G0W0@r2SCAN (with r2SCAN's spin-orbit coupling added) gives AlTeBr (#14) a calculated direct bandgap Eg,dir (G0W0 with SOC) of 4.31 eV and a calculated ΔEg (direct minus fundamental, SOC-corrected G0W0) of 0.00 eV.
r²SCAN gives Sr2MnIrO6 (#36) a ρ of 6.95 g/cc, an energy relative to competing phases of 47 meV/atom and an atomization energy per atom of 5.29 eV per atom.
r²SCAN gives tin (Sn) (#191) a formation enthalpy of 0.14 eV per atom. Measurements on Sn (grey, Fd-3m) find a formation enthalpy of -2.1 kJ/mol (relative to white Sn).
r2SCAN+D4 predicts that IrSeBr (#216) has an average volume per atom of 24.4 A^3/atom.
r2SCAN+rVV10 predicts that CsInBr2 (#63) has a net spin moment of 0.00 Bohr magnetons per atom.
r²SCAN gives MnOsAs (#189) an average volume per atom of 15.0 A^3/atom.
a Pourbaix diagram (r2SCAN, with tabulated energies of ions and oxides) predicts that CaFe4Au3O12 (#204) (pH: 7) has a ΔG_pbx (pH 7, 1.6 V) of 0.02 eV per atom, an atomic fraction lost to dissolution or gas evolution at pH 7 and 1.6 V (excluding O and H) of 50 % and a V(O-containing solid products)/V(parent) at pH 7, E = 1.6 V of 0.5.
r²SCAN predicts that lithium orthotantalate (Li3TaO4) (#123) has a ρ of 5.00 g/cc, an energy relative to competing phases of 232 meV/atom and an atomization energy per atom of 5.48 eV per atom.